Simulation summary

crystal, space group, case, theory, remark, result, measured
Cu2ZnTi2Ta2O12, P1, -, "r2SCAN+U with the gap of HSE06, with independent particles", -, film extinction coefficient at 193 nm 1.07; film refractive index at 193 nm 2.50, -
Mg3VO4, #166, temperature: 300, Boltzmann equation in r2SCAN+U, without scattering by spins, "mean phonon thermal conductivity κ_ph at 300 K calculated using r2SCAN with a Hubbard U correction 28.5 W/mK; lattice thermal conductivity along the least conductive direction at 300 K (BTE, r2SCAN+U) 20.78 W/mK; κ_lat anisotropy ratio (max/min) at 300 K from BTE calculations using r2SCAN with a Hubbard U correction 1.56", -
γ-SeO2, Pmc21, (110) surface, r2SCAN+rVV10, -, surface formation energy 0.58 J/m², -
BeMoO4, P-43m, -, r²SCAN, -, net magnetization 0.00 μB per atom, -
Y3O4Br, #63, "temperature: 300, mass of: Br, mass: 300.0", "Boltzmann equation in r2SCAN, with Br's mass set to 300", -, "Tr(κ_ph)/3 at T = 300 K from the phonon Boltzmann equation at the r2SCAN level, with one atomic species assigned a different mass 4.26 W/mK; lattice thermal conductivity along the most conductive direction at 300 K (BTE, r2SCAN, atomic mass of one element changed) 5.23 W/mK; smallest principal component of the lattice thermal conductivity tensor at 300 K from the Boltzmann transport equation with r²SCAN and a modified mass for one element 3.76 W/mK; lattice thermal conductivity anisotropy κ_max/κ_min at 300 K with one element's mass changed (BTE, r2SCAN) 1.39; isotopically pure average lattice thermal conductivity at 300 K (r2SCAN, BTE, one element's mass changed) 4.29 W/mK; average frequency-normalised phonon broadening at 300 K from Boltzmann transport in r2SCAN with a modified mass for one element 2.32 %", -
SbTe, #225, -, r2SCAN+rVV10, -, shear modulus 13 GPa; Young's modulus E 36 GPa, -
HgMo3Se6, #187, -, HSE06 with spin-orbit coupling, -, "ΔE_g (smallest vertical gap minus band gap, HSE06 with SOC) 0.08 eV; E_g(HSE06) − E_g(HSE06+SOC) 0.00 eV", -
Si2TeS3, P21, -, HSE06, -, computed min. direct gap 3.13 eV; computed fundamental gap including spin–orbit effects 3.00 eV, -
Hf2TaRe3, #212, -, r²SCAN, -, net magnetization 0.00 μB per atom, -
cubic ZrW2O8, #198, -, r²SCAN, -, incompressibility 100 GPa, "bulk modulus 74.5 GPa (alpha, cubic, 300 K, resonant ultrasound)"
ordered W0.5Mo0.5O3, #14, -, r²SCAN, -, theoretical density 5.85 g/cm^3; energy relative to competing phases 3 meV per atom; cohesion energy 6.02 eV atom⁻¹, -
CaB2O4, Pbcn, -, r²SCAN, -, maximum zone-center phonon frequency without the nonanalytic correction 1604 cm-1; relative contribution of the most intense infrared peak in the range 770–1250 cm⁻¹ to the total intensity of the whole spectrum 34 %; integrated molar absorption coefficient of the strongest IR line from 770 to 1250 cm⁻¹ 1996 km/mol per formula unit; total IR intensity per unit volume between 770 and 1250 cm⁻¹ 26.15 km/mol per Å³; frequency of the strongest IR mode between 770 and 1250 cm⁻¹ 1163 cm-1, -
ordered SiTe0.5S0.5, #1, temperature: 300, r2SCAN+rVV10, -, "r2SCAN Boltzmann-transport lattice thermal conductivity κ_l along the best-conducting direction at 300 K 5.23 W/mK; isotropic average of the lattice thermal conductivity tensor at 300 K without isotopic disorder (phonon Boltzmann equation, r2SCAN meta-GGA) 3.35 W/mK; four-phonon scattering rate of heat-carrying phonons normalized to their total rate at 300 K (Boltzmann equation, r2SCAN functional) 14.1 %; Λ_50 at 300 K (phonon BTE, r2SCAN) 18.6 nm; phononic thermal conductivity κ_ph parallel to the crystallographic a axis at 300 K from the BTE at the r2SCAN level 5.23 W/mK; component of the lattice thermal conductivity tensor along b at 300 K (DFT-r2SCAN, BTE) 3.81 W/mK", -
ordered BeSe0.25S0.75, #215, -, r2SCAN+rVV10, -, net magnetization 0.00 μB per atom, -
HfB2O5, #1, temperature: 300, HSE06, -, "lattice thermal conductivity along the most conductive direction at 300 K from the Boltzmann transport equation with HSE06 23.80 W/mK; HSE06-BTE average κ_lat at 300 K with no isotope scattering 21.16 W/mK; 4-phonon scattering normalised by total scattering for heat-transporting modes at 300 K (phonon Boltzmann equation, HSE06 hybrid DFT) 3.6 %; MFP below which phonons contribute 50% of κ_lat at 300 K (HSE06, BTE) 111.5 nm; phonon thermal conductivity along a at 300 K from the BTE with HSE06 force constants 19.99 W/mK; HSE06-BTE κ_l ∥ b at 300 K 21.64 W/mK", -
LiCuAl7O14H5, R3m, -, r²SCAN, -, net magnetization 0.00 μB per atom, -
RbAgCuTaTe4, Ama2, -, r²SCAN, -, incompressibility 17 GPa, -
TiMo2, P-3m1, spin-orbit: if heavy, r2SCAN with the coupling to phonons, -, "linear specific heat coefficient γ_el (r2SCAN, incl. any SOC correction) 11.77 mJ/(mol K²)", -
Sb2OSe2, #12, -, HSE06+D3, -, net magnetization 0.00 μB per atom, -
LaCuO2, #205, -, r2SCAN+U, -, net magnetization 0.00 μB per atom, -
ZrTiRu4Sn2, #123, temperature: 300, "Boltzmann equation in PET-MAD, on a structure that the potential relaxed and DFT didn't", -, orientationally averaged κ_ph at T = 300 K from the BTE with MLIP force constants 20.68 W/mK; phonon thermal conductivity in the direction of highest conductivity at 300 K from Boltzmann transport calculations with an ML potential 21.02 W/mK; smallest principal value of the MLIP-based BTE lattice thermal conductivity tensor at 300 K 19.99 W/mK; max/min LTC anisotropy at 300 K (MLIP-BTE) 1.05; Tr(κ_L)/3 of the isotope-pure crystal at 300 K from the phonon Boltzmann equation with an ML interatomic potential 26.36 W/mK; MLIP-BTE average phonon linewidth normalized by frequency at 300 K 0.20 %, -
Se5S (001), #15, -, r2SCAN+rVV10, -, surface formation energy 0.15 J/m², -
W9O22N2, Cmmm, -, PBEsol, -, cell volume per atom 13.3 Å3/atom, -
SiB2O5, C2, -, HSE06, -, cell volume per atom 9.7 Å3/atom, -
reidite (ZrSiO4), #88, -, HSE06, -, cell volume per atom 9.8 Å3/atom, volume 9.81 Å³/atom (diffraction)
FeTaO4, #14, -, r2SCAN+U, -, min. optical phonon freq. 59 cm-1, -
W2AsTe4, P-3m1, -, r2SCAN+rVV10, -, net magnetization 0.00 μB per atom, -
PbBi6O12, #1, -, HSE06, -, computed E_g 1.77 eV, -
Li2Mn2N3, #12, -, r²SCAN, -, ΔE_f -0.54 eV atom⁻¹, -
AuZn2, I4/mmm, (211) surface, r²SCAN, -, work function φ 4.31 eV, -
SrZnSn2O6, #146, -, HSE06, -, net magnetization 0.00 μB per atom, -
Sr4Sn3O10, #139, -, r²SCAN, -, cell volume per atom 14.0 Å3/atom, -